Computed values

[rigid-ion Morse (force field)] rock-salt BaO (Fm-3m, cubic): speed of sound (longitudinal, polycrystalline) = 3.969 km s⁻¹, shear sound speed (polycrystalline) = 2.186 km s⁻¹, θD from the mean sound velocity = 263.6 K [measured: longitudinal speed of sound 4.528 km/s (rock salt, 296 K, adiabatic, Hill average of single-crystal constants, ultrasonic pulse), transverse speed of sound 2.436 km/s (rock salt, single crystal, 298 K, Hill average from single-crystal constants, ultrasonic pulse), Debye temperature 296.4 K (rock salt, 280 K, from elastic constants, Hill average of single-crystal constants)]
[PBEsol] cubic potassium palladium fluoride KPdF₃ (Pm-3m, cubic): speed of sound (longitudinal, polycrystalline) = 4.876 km s⁻¹, shear sound speed (polycrystalline) = 2.130 km s⁻¹, θD from the mean sound velocity = 289.7 K
[PET-OMAD-S (machine-learned potential)] MgCd2 (Fd-3m): speed of sound (longitudinal, polycrystalline) = 3.401 km s⁻¹, shear sound speed (polycrystalline) = 1.541 km s⁻¹, θD from the mean sound velocity = 185.8 K
[MACE-MPA-0 (machine-learned potential)] cubic lead hafnium tantalum oxide Pb₂HfTaO₆ (Fm-3m, cubic): speed of sound (longitudinal, polycrystalline) = 4.822 km s⁻¹, shear sound speed (polycrystalline) = 2.430 km s⁻¹, θD from the mean sound velocity = 336.2 K
[MACE-MPA-0 (machine-learned potential)] cubic yttrium titanium oxide YTiO₃ (Pm-3m, cubic): speed of sound (longitudinal, polycrystalline) = 7.901 km s⁻¹, shear sound speed (polycrystalline) = 3.974 km s⁻¹, θD from the mean sound velocity = 581.9 K
[PET-OMat-S (machine-learned potential)] cubic rubidium tungsten chloride Rb₂WCl₆ (Fm-3m, cubic), on the lattice of Rb2WBr6: speed of sound (longitudinal, polycrystalline) = 1.497 km s⁻¹, shear sound speed (polycrystalline) = 0.788 km s⁻¹, θD from the mean sound velocity = 80.10 K
[SevenNet-0 (machine-learned potential)] cubic intermetallic NiFe₂ (Fm-3m, cubic): speed of sound (longitudinal, polycrystalline) = 4.622 km s⁻¹, shear sound speed (polycrystalline) = 1.731 km s⁻¹, θD from the mean sound velocity = 246.8 K [measured: NiFe2 (alloy, Fm-3m): Debye temperature 372.7 K (from elastic constants, from ultrasonic elastic constants at 298 K)]
[MACE-MPA-0 (machine-learned potential)] cubic perovskite TlMnF₃ (remark: not the ground state): speed of sound (longitudinal, polycrystalline) = 3.823 km s⁻¹, shear sound speed (polycrystalline) = 2.017 km s⁻¹, θD from the mean sound velocity = 265.4 K
[PET-MAD-S 1.6 (machine-learned potential)] rock-salt TiN (Fm-3m): speed of sound (longitudinal, polycrystalline) = 9.208 km s⁻¹, shear sound speed (polycrystalline) = 5.334 km s⁻¹, θD from the mean sound velocity = 831.2 K [measured: longitudinal speed of sound 9.4 km/s (Brillouin scattering), transverse speed of sound 5.72 km/s (Brillouin scattering), Debye temperature 636 K (B1, calorimetric, computed per mole of metal atoms, not per mole of all atoms, low-temperature specific heat)]
[PBE+D3] rhombohedral gallium phosphide GaP (R-3m, rhombohedral): speed of sound (longitudinal, polycrystalline) = 6.009 km s⁻¹, shear sound speed (polycrystalline) = 3.550 km s⁻¹, θD from the mean sound velocity = 424.2 K [measured: GaP (F-43m): longitudinal speed of sound 6.32 km/s (298 K), transverse speed of sound 3.75 km/s, Debye temperature 446 K (300 K)]
[GFN1-xTB (tight binding)] Ag: speed of sound (longitudinal, polycrystalline) = 3.902 km s⁻¹, shear sound speed (polycrystalline) = 1.586 km s⁻¹, θD from the mean sound velocity = 200.6 K [measured: longitudinal speed of sound 3.6 km/s (isotropic), transverse speed of sound 1690 m/s (fcc), Debye temperature 226 K]
[MACE-MPA-0 (machine-learned potential)] cubic strontium zirconium lead oxide Sr₂ZrPbO₆ (Fm-3m, cubic): speed of sound (longitudinal, polycrystalline) = 6.031 km s⁻¹, shear sound speed (polycrystalline) = 3.254 km s⁻¹, θD from the mean sound velocity = 436.6 K
[PET-OMat-S (machine-learned potential)] cubic lead phosphide PbP (Fm-3m, cubic), at 4 GPa: speed of sound (longitudinal, polycrystalline) = 3.678 km s⁻¹, shear sound speed (polycrystalline) = 1.831 km s⁻¹, θD from the mean sound velocity = 215.0 K
[PBEsol] tetragonal rhenium germanide ReGe₂ (I4/mmm, tetragonal): speed of sound (longitudinal, polycrystalline) = 5.036 km s⁻¹, shear sound speed (polycrystalline) = 2.777 km s⁻¹, θD from the mean sound velocity = 376.1 K
[PET-MAD-S 1.6 (machine-learned potential)] cubic yttrium thallium phosphide Y₃TlP₄ (Pm-3m, cubic): speed of sound (longitudinal, polycrystalline) = 4.955 km s⁻¹, shear sound speed (polycrystalline) = 2.766 km s⁻¹, θD from the mean sound velocity = 321.1 K
[PET-OMat-S (machine-learned potential)] cubic cobalt phosphide Co₂P (Fm-3m, cubic): speed of sound (longitudinal, polycrystalline) = 7.148 km s⁻¹, shear sound speed (polycrystalline) = 3.938 km s⁻¹, θD from the mean sound velocity = 580.3 K
[LDA] diamond (C): speed of sound (longitudinal, polycrystalline) = 18.20 km s⁻¹, shear sound speed (polycrystalline) = 12.34 km s⁻¹, θD from the mean sound velocity = 2268 K [measured: longitudinal speed of sound 18.2 km/s (cubic), transverse speed of sound 12.8 km/s (diamond), Debye temperature 1850 K (diamond, 300 K, calorimetric)]
[r2SCAN] rhombohedral cadmium tin arsenide CdSnAs₂ (R-3m, rhombohedral): speed of sound (longitudinal, polycrystalline) = 4.017 km s⁻¹, shear sound speed (polycrystalline) = 2.078 km s⁻¹, θD from the mean sound velocity = 244.2 K [measured: CdSnAs2 (I-42d): transverse speed of sound 2.06 km/s, Debye temperature 234.4 K (T -> 0 K)]
[PBEsol] trigonal intermetallic CoAl₂ (P-3m1, trigonal): speed of sound (longitudinal, polycrystalline) = 6.696 km s⁻¹, shear sound speed (polycrystalline) = 3.698 km s⁻¹, θD from the mean sound velocity = 518.1 K
[PBEsol] TiCo2Al (P4/mmm): speed of sound (longitudinal, polycrystalline) = 6.902 km s⁻¹, shear sound speed (polycrystalline) = 3.771 km s⁻¹, θD from the mean sound velocity = 547.5 K
[SevenNet-0 (machine-learned potential)] vacancy-ordered double perovskite Rb₂SnCl₆: speed of sound (longitudinal, polycrystalline) = 1.755 km s⁻¹, shear sound speed (polycrystalline) = 0.683 km s⁻¹, θD from the mean sound velocity = 72.75 K
[PET-OMat-S (machine-learned potential)] magnesium oxide MgO: speed of sound (longitudinal, polycrystalline) = 9.420 km s⁻¹, shear sound speed (polycrystalline) = 5.794 km s⁻¹, θD from the mean sound velocity = 894.4 K [measured: longitudinal speed of sound 9.71 km/s (rock salt, polycrystal), transverse speed of sound 6.041 km/s (periclase, single crystal, 298 K, isotropic average from single-crystal data), Debye temperature 946 K (periclase, single crystal)]
[MACE-MPA-0 (machine-learned potential)] bcc Fe (Im-3m): speed of sound (longitudinal, polycrystalline) = 6.570 km s⁻¹, shear sound speed (polycrystalline) = 3.563 km s⁻¹, θD from the mean sound velocity = 518.4 K [measured: longitudinal speed of sound 5.95 km/s (polycrystal, 295 K), transverse speed of sound 3.24 km/s (α, 298 K), Debye temperature 467 K (α, bcc)]
[SevenNet-0 (machine-learned potential)] RuAl (Pm-3m), on the lattice of CoAl: speed of sound (longitudinal, polycrystalline) = 7.267 km s⁻¹, shear sound speed (polycrystalline) = 2.082 km s⁻¹, θD from the mean sound velocity = 311.9 K
[MACE-MPA-0+D3(BJ) (machine-learned potential)] rock-salt BaSe (Fm-3m): speed of sound (longitudinal, polycrystalline) = 3.914 km s⁻¹, shear sound speed (polycrystalline) = 2.224 km s⁻¹, θD from the mean sound velocity = 223.0 K
[PET-OMAD-S (machine-learned potential)] cubic zirconium nitride ZrN (Fm-3m, cubic), on the lattice of TiN: speed of sound (longitudinal, polycrystalline) = 10.26 km s⁻¹, shear sound speed (polycrystalline) = 5.164 km s⁻¹, θD from the mean sound velocity = 820.4 K [measured: unstrained ZrN (B1, Fm-3m): Debye temperature 515 K (calorimetric, computed per mole of metal atoms, not per mole of all atoms, low-temperature specific heat)]
[SevenNet-l3i5 (machine-learned potential)] cubic iron silicide FeSi (P2₁3, cubic), on the lattice of RuSi: speed of sound (longitudinal, polycrystalline) = 4.175 km s⁻¹, shear sound speed (polycrystalline) = 2.834 km s⁻¹, θD from the mean sound velocity = 387.4 K [measured: unstrained FeSi (B20, P213): Debye temperature 680 K (from elastic constants)]
[PET-OMat-S (machine-learned potential)] Ti2VPt (Fm-3m): speed of sound (longitudinal, polycrystalline) = 4.884 km s⁻¹, shear sound speed (polycrystalline) = 2.341 km s⁻¹, θD from the mean sound velocity = 316.5 K
[MACE-MPA-0 (machine-learned potential)] cubic strontium zirconium tin oxide Sr₂ZrSnO₆ (Fm-3m, cubic), on the lattice of Ba2ZrSnO6: speed of sound (longitudinal, polycrystalline) = 6.398 km s⁻¹, shear sound speed (polycrystalline) = 3.758 km s⁻¹, θD from the mean sound velocity = 502.9 K
[SevenNet-l3i5 (machine-learned potential)] perovskite KMgF₃ (Pm-3m, cubic): speed of sound (longitudinal, polycrystalline) = 6.412 km s⁻¹, shear sound speed (polycrystalline) = 3.781 km s⁻¹, θD from the mean sound velocity = 526.4 K [measured: longitudinal speed of sound 6.683 km/s (perovskite, single crystal, 298 K, Hill average of single-crystal constants, ultrasonic pulse), transverse speed of sound 3.934 km/s (cubic perovskite, 293 K, Hill average of single-crystal elastic constants, ultrasonic pulse), Debye temperature 556.5 K (cubic perovskite, 293 K, from elastic constants, from room-temperature elastic constants, Hill average, ultrasonic pulse)]
[PET-OMat-S (machine-learned potential)] VO2 (Fm-3m): speed of sound (longitudinal, polycrystalline) = 9.395 km s⁻¹, shear sound speed (polycrystalline) = 5.149 km s⁻¹, θD from the mean sound velocity = 814.2 K [measured: VO2 (phase not stated): Debye temperature 700 K (powder, calorimetric, from heat capacity at 150 K, insulating phase)]
[PBE] rock-salt LaN: speed of sound (longitudinal, polycrystalline) = 5.688 km s⁻¹, shear sound speed (polycrystalline) = 3.251 km s⁻¹, θD from the mean sound velocity = 403.5 K [measured: Debye temperature 300 K (calorimetric)]